Computed values

We ran r²SCAN+rVV10 on HfCo5NiGe6 in Cmm2 (remark: doubtful: the run may have ended in a false, metastable or unconverged electronic or spin state) and found that its net magnetic moment μ is 0.32 μB per atom.
When K<sub>2</sub>Ni<sub>3</sub>Se<sub>4</sub>O<sub>12</sub> in C2/m is calculated with DFT-r2SCAN, the net magnetic moment μ is 0.10 μB per atom.
We ran DFT-PBE on hexagonal MnSb (antiferromagnetic order between adjacent (10-10) planes) and found that its net magnetic moment μ is 0.00 μB per atom. In the lab, MnSb (P63/mmc) shows a saturation moment per atom of 1.75 μB.
We ran DFT-PBE on MnAl in Pm-3m (+4.5% shear strain between [110] and [001]) and found that its net magnetic moment μ is 0.92 μB per atom.
When SmKO<sub>2</sub> in P6<sub>3</sub>/mmc is calculated with DFT-PBE, the net magnetic moment μ is 1.24 μB per atom.
When K4CuCrS4 in I222 (+1% biaxial strain in the (001) plane) is calculated with DFT (LDA), the net magnetic moment μ is 0.30 μB per atom.
We ran DFT (LDA) on BaMn2Bi2 in I4/mmm (+3.6% biaxial strain in the (100) plane) and found that its net magnetic moment μ is 0.00 μB per atom.
When NiAl in R-3m (using the PtAl cell parameters) is calculated with DFT (LDA), the net magnetic moment μ is 0.00 μB per atom.
When CuNi<sub>3</sub> in I4/mmm (P = 6 GPa) is calculated with DFT-PBEsol, the net magnetic moment μ is 0.38 μB per atom.
When Cu<sub>2</sub>CoSnS<sub>4</sub> in Fmm2 (+2% (001) biaxial strain, out-of-plane dimension fixed) is calculated with DFT-PBEsol, the net magnetic moment μ is 0.00 μB per atom.
When B20 MnSi in P213 is calculated with rev-vdW-DF2, the net magnetic moment μ is 0.46 μB per atom. When it is measured, the saturation moment per atom is 0.2 μB (below Curie temperature).
We ran DFT-r2SCAN on magnetite (Fe3O4) in Fd-3m (at 2 GPa) and found that its net magnetic moment μ is 0.57 μB per atom. In experiments on Fe3O4 (Fd-3m) at ambient pressure, the saturation moment per atom is 0.571 μB (0 K).
We ran DFT-r2SCAN on Sc2Mn2O7 in Fd-3m and found that its net magnetic moment μ is 0.55 μB per atom.
We ran LDA (VWN) on trirutile Ta<sub>2</sub>VO<sub>6</sub> (FM state) and found that its net magnetic moment μ is 0.31 μB per atom.
We ran WC on FeCo2NiB2 in Fmm2 (-2% biaxial strain in the (100) plane) and found that its net magnetic moment μ is 0.67 μB per atom.
When HfVO<sub>4</sub> in Pc (-2% isotropic strain within the (001) plane) is calculated with DFT-PBEsol, the net magnetic moment μ is 0.17 μB per atom.
We ran PBE+U on SrLaMn4O7 in #4 and found that its net magnetic moment μ is 0.08 μB per atom.
We ran DFT-PBE on V<sub>3</sub>CrSi<sub>3</sub> in C2/m and found that its net magnetic moment μ is 0.00 μB per atom.
We ran DFT (LDA) on Pb<sub>2</sub>TiVS<sub>6</sub> in Pmm2 (+1.6% isotropic strain within the (001) plane) and found that its net magnetic moment μ is 0.09 μB per atom.
When NbCoAl<sub>2</sub> in P4/mmm is calculated with DFT-PBEsol (remark: doubtful), the net magnetic moment μ is 0.11 μB per atom.
When Co<sub>4</sub>AgCu<sub>3</sub> in I4/mmm (uniaxial [001] strain of +0.8%) is calculated with DFT-PBE, the net magnetic moment μ is 0.89 μB per atom.
We ran LDA+U on NiCO3 in R-3c (+2% uniaxial strain along [11-20]) and found that its net magnetic moment μ is 0.00 μB per atom.
When Mn<sub>5</sub>FeSn<sub>2</sub> in Amm2 (P = 15 GPa) is calculated with DFT-PBE, the net magnetic moment μ is 1.20 μB per atom.
We ran WC on Fe2CoNiB2 in Cm and found that its net magnetic moment μ is 0.89 μB per atom.